La$_2$GeMoO$_8$ in #82, neutral Va$_\text{O}$ center (next to 1 Mo), 24-atom cell; GGA-PBEsol; calculated largest spacing between adjacent energy levels near the Fermi level 1.931 eV; calculated gap between the highest occupied and lowest unoccupied levels 0.456 eV
BiAlB$_2$O$_6$ in #5; HSE; calculated largest spacing between adjacent energy levels near the Fermi level 5.638 eV; calculated gap between the highest occupied and lowest unoccupied levels 5.638 eV
ordered InP$_{0.25}$As$_{0.5}$Sb$_{0.25}$ in #115, Ge$_\text{P}$ center, 1 in 4; HSE; calculated largest spacing between adjacent energy levels near the Fermi level 0.264 eV; calculated gap between the highest occupied and lowest unoccupied levels 0.000 eV
ordered In$_{0.5}$Ga$_{0.5}$P$_{0.5}$As$_{0.5}$ in #25, N$_\text{P}$ center (next to 2 Ga and 2 In), 1 in 8; HSE; calculated largest spacing between adjacent energy levels near the Fermi level 0.567 eV; calculated gap between the highest occupied and lowest unoccupied levels 0.567 eV
Fr$_2$Ga$_3$ in #69; r2SCAN0+SOC; calculated largest spacing between adjacent energy levels near the Fermi level 0.838 eV; calculated gap between the highest occupied and lowest unoccupied levels 0.838 eV
zircon-type ScVO4 in I41/amd, Nb substituting for V, 1 in 6; HSE; calculated largest spacing between adjacent energy levels near the Fermi level 4.279 eV; calculated gap between the highest occupied and lowest unoccupied levels 4.279 eV; vs observed: undoped ScVO4 (I41/amd): optical gap = 3.49 eV (77 K, lowest band of the luminescence excitation spectrum)
ordered Cd$_{0.5}$Hg$_{0.5}$S in #160; HSE; calculated largest spacing between adjacent energy levels near the Fermi level 1.215 eV; calculated gap between the highest occupied and lowest unoccupied levels 1.215 eV
ZrVO$_4$ in #13, neutral Zr$_\text{V}$ center, 24-atom cell; HISS (remark: doubtful); calculated largest spacing between adjacent energy levels near the Fermi level 3.852 eV
Zn$_2$PBr in #122, Si$_\text{P}$ center, 1 in 10; DD-r2SCANH; calculated largest spacing between adjacent energy levels near the Fermi level 2.149 eV; calculated gap between the highest occupied and lowest unoccupied levels 0.000 eV; total spin moment m$_s$ of the cell 1 Bohr magnetons; maximum site-projected spin moment 0.242 Bohr magnetons
Ag$_3$NO$_3$Se in #161, Ge$_\text{O}$ center, 1 in 12; DD-r2SCANH; calculated largest spacing between adjacent energy levels near the Fermi level 1.851 eV; calculated gap between the highest occupied and lowest unoccupied levels 1.851 eV
tetradymite (Bi$_2$Te$_2$S); DD-r2SCANH; calculated largest spacing between adjacent energy levels near the Fermi level 0.791 eV; calculated gap between the highest occupied and lowest unoccupied levels 0.791 eV; vs observed: band gap = 0.22 eV (polycrystal, from the Seebeck coefficient against temperature)
Ba$_2$CaPd$_3$O$_6$ in #69, Bi$_\text{Pd}$ center (site 2 of 2), 1 in 6; DD-r2SCANH (remark: doubtful); calculated largest spacing between adjacent energy levels near the Fermi level 1.353 eV